First-principles data

Formula  Symmetry  Case  Method  Calculated band gap [eV]  expt.
monoclinic Sn7C  #6  -  HSE12s  0.00  -
rhombohedral Mg2YN  #166  -  HSE06 hybrid DFT  0.00  -
trigonal GaAl5SbAs5  #156  (0001) plane strained biaxially by -3%  evGW0@r2SCAN  1.09  -
MgIn2Cl4  C2/m  -  DD-RSH-CAM  3.56  -
trigonal Mg2STe  #156  -3% [0001] uniaxial strain, lateral dimensions fixed  sX-LDA  2.12  -
ScInZnSe3  Cmcm  -  r2SCAN+rVV10  1.34  -
rhombohedral Sb2Te3  R-3m  +1.6% uniaxial strain along [1-100]  r2SCAN0+SOC  0.49  unstrained Sb2Te3 (R-3m): band gap 0.28 eV
trigonal SnPt2S4Se2  #156  -  DD-PBE0  0.88  -